HfC (hafnium monocarbide) (space group P6_3mc) | PET-MAD-S 1.6 (machine-learned potential) (remark: doubtful: the cell is unstable against strain in DFT) | shear modulus (Hill average): 47.55 GPa | Young's modulus (Hill average): 129.4 GPa | elastic constant C11: 245.5 GPa | elastic constant C12: 222.1 GPa | elastic constant C13: 64.40 GPa | elastic constant C33: 237.0 GPa [lab value: HfC (B1 NaCl, Fm-3m): shear modulus = 193 GPa; HfC (Fm-3m): Young's modulus = 400 GPa (293 K)]
B1 indium(III) nitride | GGA-PBE | shear modulus (Hill average): 92.79 GPa | Young's modulus (Hill average): 233.1 GPa | elastic constant C11: 248.0 GPa | elastic constant C12: 114.8 GPa | elastic constant C44: 115.8 GPa | Poisson's ratio (Hill average): 0.256
AuOH (space group Fddd) | BLYP | shear modulus (Hill average): 33.08 GPa | Young's modulus (Hill average): 89.17 GPa
InS (indium monosulfide) (space group Fm-3m) | MACE-MPA-0 (machine-learned potential) | shear modulus (Hill average): 17.56 GPa | Young's modulus (Hill average): 47.43 GPa | elastic constant C11: 91.06 GPa | elastic constant C12: 33.74 GPa | elastic constant C44: 12.51 GPa
NbWTi2O8 (space group Cm) | PET-OMat-S (machine-learned potential) (remark: doubtful: it relaxed to a cell whose proportions differ from the given one's by over 8%) | shear modulus (Hill average): 42.15 GPa | Young's modulus (Hill average): 116.6 GPa | Poisson's ratio (Hill average): 0.383 | longitudinal speed of sound in a polycrystal: 6.434 km/s | transverse speed of sound in a polycrystal: 2.798 km/s | elastic Debye temperature: 401.6 K
YGa4N5 (space group R-3m) | SevenNet-0 (machine-learned potential) | shear modulus (Hill average): 71.99 GPa | Young's modulus (Hill average): 195.3 GPa | elastic constant C11: 355.5 GPa | elastic constant C12: 179.6 GPa | elastic constant C13: 145.0 GPa | elastic constant C33: 390.8 GPa
Co3Cu3Al2 (space group Fmmm) | EAM (force field) | shear modulus (Hill average): 30.86 GPa | Young's modulus (Hill average): 82.55 GPa
PdTiSi2 (space group Pmn2_1) | MACE-MPA-0 (machine-learned potential) | shear modulus (Hill average): 42.88 GPa | Young's modulus (Hill average): 114.8 GPa | Poisson's ratio (Hill average): 0.338 | longitudinal speed of sound in a polycrystal: 5.563 km/s | transverse speed of sound in a polycrystal: 2.751 km/s | elastic Debye temperature: 369.4 K
HfO2 (space group P42/nmc) | PET-OMat-S (machine-learned potential) | shear modulus (Hill average): 55.23 GPa | Young's modulus (Hill average): 150.1 GPa | elastic constant C11: 366.8 GPa | elastic constant C12: 224.5 GPa | elastic constant C13: 54.81 GPa | elastic constant C33: 270.0 GPa [lab value: HfO2 (P21/c): shear modulus = 109.2 GPa (powder, sonic resonance at room temperature); HfO2 (phase not stated): Young's modulus = 220 GPa]
HfRuTiN3 (space group P3m1) | MACE-MPA-0 (machine-learned potential) | shear modulus (Hill average): 58.66 GPa | Young's modulus (Hill average): 156.5 GPa | elastic constant C11: 311.6 GPa | elastic constant C12: 188.5 GPa | elastic constant C13: 85.11 GPa | elastic constant C33: 179.9 GPa
CoCu (space group Pmmn) | EAM (force field) | shear modulus (Hill average): 60.69 GPa | Young's modulus (Hill average): 158.4 GPa | Poisson's ratio (Hill average): 0.305 | longitudinal speed of sound in a polycrystal: 4.939 km/s | transverse speed of sound in a polycrystal: 2.616 km/s | elastic Debye temperature: 386.0 K
CrFeZnAl (space group P4mm) | SevenNet-0 (machine-learned potential) | shear modulus (Hill average): 36.81 GPa | Young's modulus (Hill average): 99.71 GPa | elastic constant C11: 127.6 GPa | elastic constant C12: 98.13 GPa | elastic constant C13: 109.7 GPa | elastic constant C33: 149.6 GPa